First-principles data

[self-consistent phonons (a learned potential corrected by r2SCAN+rVV10, on DFT's structure as the potential relaxed it when warm)] Cs2TeS3 (space group No. 14), temperature: 300: anharmonicity score at 300 K for classical nuclei from SCPH with an r²SCAN-corrected ML potential = 0.34
[DFT-HSE06] thortveitite-type Mn2As2O7: calculated E_gap = 3.34 eV
[DFT-r2SCAN] CsRbYF5 (space group C2221): density ρ = 4.20 g/cm³, energy above the convex hull of competing phases = 17 meV/atom, energy of cohesion = 4.97 eV/atom
[DFT-HSE06] BPS4 (space group I222): calculated minimum vertical gap between the valence and conduction bands = 3.15 eV; vs measured: BPS4 (alloy, Ibam): band gap = 3.3 eV (UV-vis-NIR spectroscopy)
[DFT-r2SCAN] YRu2Si2 (space group No. 139): flat-surface solar absorptance = 48 %, LSPR quality factor −ε′/ε″ (λ = 633 nm) = 0.00, reflectivity at 633 nm = 47 %, visible light transmittance of a film 10 nm thick = 30 %, absolute reflectance anisotropy between polarizations at 633 nm = 0 points, second-largest principal plasma energy ħω_p as a fraction of the largest = 0.77
[DFT-r2SCAN] La2Yb2Sb3 (space group I4/mmm) (remark: the magnetic order is undecided): magnetic moment per atom = 0.03 μB per atom
[r2SCAN, from the optical spectrum] TlMoO3 (space group No. 221): conduction-electron plasma energy = 4.88 eV
[DFT-PBEsol] PaPtSn (space group No. 216): average linear CTE at 300 K from full quasi-harmonic PBEsol calculations = 7.9 ppm/°C, magnitude ratio of negative to positive mode contributions to the CTE at 300 K (PBEsol) = 0.0 %